crystal & symmetry & system & functional & remark & incompressibility [GPa] & experiment \\
\hline
ordered InP$_{0.5}$As$_{0.5}$ & R$\bar{3}$m & - & PET-OMat-S (machine-learned potential) & - & 60 & - \\
simple cubic As & - & - & DFT-LDA & - & 94 & As (R-3m): bulk modulus = 41.2 GPa (single crystal, single-crystal X-ray diffraction in helium at room temperature) \\
ordered AlSe$_{0.875}$S$_{0.125}$ & P3m1 & - & PET-MAD-S 1.6+D3(BJ) (machine-learned potential) & - & 37 & - \\
LuAl5 & P6/mmm & - & MACE-MPA-0 (machine-learned potential) & - & 79 & - \\
cadmium thiogallate (Ga$_{2}$CdS$_{4}$) & - & - & MACE-MPA-0 (machine-learned potential) & - & 40 & - \\
PdCd3 & Pm-3m & - & GGA-PBE & - & 81 & - \\
P3Sb & Pm & - & PET-OMat-S (machine-learned potential) & doubtful: it relaxed to a cell whose proportions differ from the given one's by over 8% & 35 & - \\
AlTiIn$_{2}$SbAs$_{3}$ & Cm & - & MACE-MPA-0 (machine-learned potential) & - & 39 & - \\
Fe2CoMn & P4/mmm & - & MACE-MPA-0 (machine-learned potential) & - & 120 & - \\
AgTiS2 & C2/m & - & MACE-MPA-0 (machine-learned potential) & - & 54 & - \\
CdCsAs$_{3}$O$_{6}$ & R3 & - & MACE-MPA-0+D3(BJ) (machine-learned potential) & - & 21 & - \\
Ca3PbS & Pm-3m & at 1 GPa & RPBE+D3 & doubtful: differences from other cells or methods may come from unequal k-meshes, smearings or other settings & 39 & - \\